Formula; Symmetry; Case; Functional; Remark; Result; measured
cubic Fe2Rh; #227; -; rSCAN; -; atomic volume 13 Å^3/atom; -
cubic IrAl2; #225; -; revTPSS; -; atomic volume 17 Å^3/atom; -
rock-salt magnesium selenide; -; -; GGA-PBEsol; without LO-TO splitting; maximum zone-center phonon frequency (no LO-TO splitting) 190 cm-1; -
trigonal barium cadmium tantalate (Ba3CdTa2O9); #164; -; GGA-PBEsol; -; atomic volume 14 Å^3/atom; -
trigonal GaAl3B2Sb6; #156; -; r²SCAN; -; formation energy from the elements 0.1 eV/atom; -
tetragonal Lu3O4Br; #123; -; MACE-MPA-0 (machine-learned potential); -; formation energy from the elements -3.4 eV/atom; -
two-layer pseudowollastonite (monocalcium silicate); -; biaxially strained by +2% in the (001) plane; revPBE0; -; calculated bandgap energy 7.4 eV; -
tetragonal In5P3As2; #119; -; r2SCAN+rVV10; -; calculated bandgap energy 0.6 eV; In5P3As2 (alloy, F-43m): band gap = 0.93 eV (film, 4 K, photoluminescence)
monoclinic Al5Sb3As2; #8; biaxially strained by +2.25% in the (001) plane; HSEsol; -; calculated lowest direct band-gap energy E_dir 1.754 eV; -
rhombohedral Zr5SiN8; #166; -; PBE0; doubtful: the cell and its end members may not have kept one structure; ΔH_mix relative to Si3N4 (Fd-3m) and Zr3N4 (Fd-3m) 185.5 meV per atom; -
orthorhombic distrontium stannate (Sr2SnO4); #64; biaxially strained by -2% in the (100) plane; rigid-ion Morse (force field); doubtful; "energy difference ΔE with respect to the unstrained lattice 8.500 meV per atom; mean in-plane stress σ_∥ (positive = tensile) -4.698 GPa"; -
orthorhombic Zr3TiN4; #25; -; r²SCAN; -; electronic DOS in a window of about ±0.2 eV centered on the Fermi energy 0.281 states/eV per atom; -
Fr2RbBiH2F4; I4/mmm; -; r2SCANh; -; calculated lowest direct band-gap energy E_dir 3.421 eV; -
SrAu2Sn2; I4/mmm; -; GGA-PBEsol; -; formation energy from the elements -0.6 eV/atom; -
spinel nickel orthogermanate; -; biaxially strained by -2% in the (001) plane; HSE; -; calculated bandgap energy 3.8 eV; -
tetragonal CaMgGe; #129; -; HSE; -; calculated bandgap energy 0.5 eV; -
tetragonal Al5AsSb4; #119; -; GGA-PBEsol; -; electron effective mass 0.16 m_e; -
tetragonal H4NI; #129; -; PET-MAD-S 1.6+D3(BJ) (machine-learned potential); -; formation energy from the elements -0.6 eV/atom; H4NI (rock-salt (B1), Fm-3m): formation enthalpy = -202.1 kJ/mol, or -0.3491 eV/atom (298 K)
MnHfN2; P3m1; on the lattice of ZnHfN2; HISS; doubtful; calculated bandgap energy 1.5 eV; -
tetragonal NbMoSi4; #123; -; r²SCAN; -; "ρ_ph(300 K) in the ab plane 14.08 μΩ·cm; c-axis electron-phonon resistivity at 300 K 43.77 μΩ·cm; electron-phonon coupling constant λ 0.215; 300 K electron mean free path 12.70 nm"; -
cassiterite (tin(IV) oxide); -; biaxially strained by -0.75% in the (100) plane; HSE; without LO-TO splitting; maximum zone-center phonon frequency (no LO-TO splitting) 781 cm-1; unstrained SnO2 (rutile, P42/mnm): highest zone-centre phonon = 776 cm⁻¹ (B2g Raman)
orthorhombic RhPtCuAl; #47; -; HSE; -; "electronic DOS in a window of about ±0.2 eV centered on the Fermi energy 0.236 states/eV per atom; Fermi-surface average of v_F 5.997 10⁵ m/s; Hill shear modulus 83.01 GPa; VRH-averaged elastic modulus E 219.8 GPa; Poisson's ratio ν_H in the Hill approximation 0.324; aggregate compressional wave velocity V_P 5.131 km/s"; -
tetragonal Rb2SeCl4I2; #87; -; DFT-LDA; -; electron effective mass 0.41 m_e; -
rhombohedral In3GaP4; #166; -; TASK; -; electronic DOS in a window of about ±0.2 eV centered on the Fermi energy 0.463 states/eV per atom; -